Computed values

crystal & space group & system & functional & remark & result & observed \\
\hline
ordered GaSe$_{0.5}$S$_{0.5}$ & P$\bar{6}$m2, No. 187 & (0001) plane strained biaxially by -1.5% & PBEsol+D3 & - & energy relative to the unstrained cell 4.471 meV/atom; mean in-plane stress, positive in tension -2.038 GPa & - \\
B$_3$GaN$_2$P$_2$ & P3m1, No. 156 & - & DFT-PBE & - & electron effective mass 0.35 electron masses & - \\
K₂O₃RbV & P2₁3 & - & PBE+U & - & largest spin moment on one atom 0.000 μB & - \\
fluorite-type Al$_2$Cu & - & - & DFT-PBEsol & - & volume 15.7 Å³ per atom & Al2Cu (I4/mcm): volume 14.96 Å³/atom (diffraction) \\
CuLaOSe & P4/nmm, No. 129 & +2% axial strain in the [100] direction & MACE-MPA-0+D3(BJ) (machine-learned potential) & - & energy relative to the unstrained cell 2.473 meV/atom; uniaxial stress, positive in tension 2.199 GPa & - \\
Fe$_5$Co$_4$Pd intermetallic & P4/m, No. 83 & - & PET-OMat-S (machine-learned potential) & without LO-TO splitting & highest zone-center phonon 262 cm⁻¹ & - \\
ordered Ge$_{0.25}$Si$_{0.75}$O$_2$ & Fmm2, No. 42 & - & HSE06@PBE & - & computed band gap 6.65 eV & - \\
Nb2TaMoP4 & P-6m2 & on the lattice of W2TaMoP4 & revPBE & - & density of states within about 0.4 eV of the Fermi level 0.324 states/eV per atom & - \\
F$_6$Fe$_2$Mg$_2$O & Fd$\bar{3}$m, No. 227 & - & PBE+U & - & volume 11.8 Å³ per atom & - \\
ordered Mg$_{0.5}$Zn$_{0.5}$Te & P3m1, No. 156 & (0001) plane strained biaxially by -1% & DFT (LDA) & - & computed band gap 1.33 eV & - \\
tantalum niobium nitride Ta$_2$NbN$_3$ & P$\bar{6}$, No. 174 & (10$\bar{1}$0) plane strained biaxially by +0.5% & DFT-PBEsol & doubtful & density of states within about 0.2 eV of the Fermi level 0.107 states/eV per atom & - \\
hafnium selenide HfSe$_2$ & - & two-dimensional crystal, uniaxial strain of +2.4% in the sheet plane, transverse to the shortest primitive vector & DFT-PBE & - & electron affinity 5.06 eV & - \\
Y3AlO6 & R3 & - & DFT-PBEsol & - & density 5.188 g/cm³; mean distance to the nearest neighbour 2.031 Å; lattice constant a 5.520 Å; lattice constant c 14.18 Å; mean distance from the Y site to its 6 nearest neighbours 2.276 Å & - \\
BiSb$_3$Se$_2$Te$_4$ & - & two-dimensional crystal & HSE06@PBE & - & ionization energy 5.31 eV & - \\
mercury phosphide Hg$_3$P$_2$ & Pn$\bar{3}$m, No. 224 & - & MACE-MPA-0 (machine-learned potential) & - & volume 25.6 Å³ per atom & - \\
Nb₃ReS₄Se₄ & P3m1, #156 & biaxially strained by +2% in the (0001) plane & r²SCAN+D3(BJ) & - & strain normal to the (0001) plane -0.570 % & - \\
CoNi$_3$ intermetallic & R$\bar{3}$m, No. 166 & -1.5% axial strain in the [0001] direction & MEAM (force field) & - & volume 10.9 Å³ per atom & - \\
Mg2TlAl & F-43m & - & DFT-r2SCAN & - & density 5.204 g/cm³; mean distance to the nearest neighbour 3.073 Å; lattice constant a 7.096 Å; mean distance from the Al site to its 8 nearest neighbours 3.073 Å & - \\
GaIn₄AlTe₃Se₃ & - & freestanding sheet, biaxially strained in plane by +1.5% & DFT-PBEsol & doubtful & hole mass (harmonic mean over directions) 2.684 m_e & - \\
Ge$_2$O$_6$PbSr & P4/mmm, No. 123 & +1.5% axial strain in the [001] direction & DFT-r2SCAN & - & volume 11.3 Å³ per atom & - \\
L12 Ni3Pt & Pm-3m & - & DFT-PBEsol & - & density of states within about 0.2 eV of the Fermi level 1.628 states/eV per atom; mean Fermi velocity 2.543 10⁵ m/s; spin polarisation near the Fermi level -61.38 %; shear modulus (Hill average) 102.1 GPa; Young's modulus (Hill average) 267.6 GPa; elastic constant C11 319.5 GPa & - \\
Cs$_2$GeI$_6$ & Fm$\bar{3}$m, No. 225 & in the Cs$_2$SnI$_6$ lattice & DFT-PBE & doubtful & elastic constant C11 5.38 GPa; elastic constant C12 6.73 GPa; elastic constant C44 3.00 GPa & - \\
Ge7C & Amm2 & - & DFT-PBEsol & - & volume 21.1 Å³ per atom & - \\
CaNb2O6 & P42/mnm & - & rSCAN & - & computed smallest direct gap 2.411 eV & - \\